Computed values

According to SevenNet-l3i5 (machine-learned potential), CoPt intermetallic (No. 164) (-0.5% biaxial strain in the (0001) plane) (remark: doubtful: it relaxed to a cell whose proportions differ from the given one's by over 8%) has a volume per atom of 14 A^3/atom. In the lab, unstrained CoPt (P4/mmm) shows a volume of 13.34 Å³/atom (diffraction).

At the GGA-PBEsol level, BaMgZn2 intermetallic (No. 160) (-2% uniaxial strain along [0001]) shows a volume per atom of 26 A^3/atom.

At the GGA-PBEsol level, CuAgPS4 (No. 82) (+1.5% biaxial strain in the (001) plane) shows a volume per atom of 21 A^3/atom.

According to PET-OMat-S (machine-learned potential), TaRhCoZn intermetallic (No. 216) (+2.4% biaxial strain in the (110) plane) has a volume per atom of 14 A^3/atom.

At the SevenNet-l3i5 (machine-learned potential) level, Pb2STe (No. 160) (+1% biaxial strain in the (0001) plane) shows a volume per atom of 31 A^3/atom.

According to GGA-PBEsol, Ag3Al5 intermetallic (No. 47) has a volume per atom of 16 A^3/atom.

According to GGA-PBEsol, Cd2Pb2SSe3 (No. 8) has a volume per atom of 24 A^3/atom.

At the GGA-PBEsol level, Au5Zn4Ge (gold zinc germanide) (No. 123) (at 4 GPa) shows a volume per atom of 15 A^3/atom.

According to r²SCAN, Y3Sc2In2N7 (yttrium scandium indium nitride) (No. 139) has a volume per atom of 13 A^3/atom.

At the r²SCAN level, Pt7In3 intermetallic (No. 12) (at 2.5 GPa) shows a volume per atom of 16 A^3/atom.

According to SevenNet-0 (machine-learned potential), PdPt3Si4 (palladium platinum silicide) (No. 2) has a volume per atom of 15 A^3/atom.

At the r²SCAN level, Sc3Ga intermetallic (No. 139) shows a volume per atom of 21 A^3/atom.